DFT results

| compound | symmetry | system | method | remark | result | experiment |
|---|---|---|---|---|---|---|
| orthorhombic barium copper oxide Ba3Cu2O5 | Immm | - | CHGNet 0.3.0 (machine-learned potential) | - | bulk modulus B 87 GPa | - |
| rhombohedral beryllium cadmium zinc telluride BeCd2ZnTe4 | R3m | - | r2SCAN meta-GGA | without LO-TO splitting | highest optical phonon frequency at Γ 460 1/cm | - |
| Zr2AuCu | Pmm2 | - | vdW-DF-cx | - | density of states within about 0.2 eV of the Fermi energy 1.069 states/eV per atom; average v_F 2.777 10⁵ m/s | - |
| spinel nickel germanate | - | biaxial ε_∥ = -1%, (001) plane | PBEsol0 | without LO-TO splitting | highest optical phonon frequency at Γ 800 1/cm | - |
| cubic hafnium platinum silicide HfPtSi | F-43m | - | SCAN | - | cell volume per atom 18.1 Å3/atom | HfPtSi (Pnma): volume 15.91 Å³/atom (diffraction) |
| tetragonal scandium germanide Sc2Ge | P4/nmm | in the unit cell of Ti2Ge | r2SCAN meta-GGA | - | product of resistivity and electron mean free path along the c direction 25.49 10⁻¹⁶ Ω m² | - |
| TaZr2Ge6 | C222 | - | r2SCAN meta-GGA | - | λ_e-ph 0.361; electron mean free path at room temperature 9.654 nm | - |
| hexagonal trinickel silicide (Ni3Si) | P63/mmc | - | r2SCAN meta-GGA | - | ΔE_f -0.41 eV per atom | Ni3Si (Pm-3m): formation enthalpy -149.1 kJ/mol, or -0.3863 eV/atom (298 K) |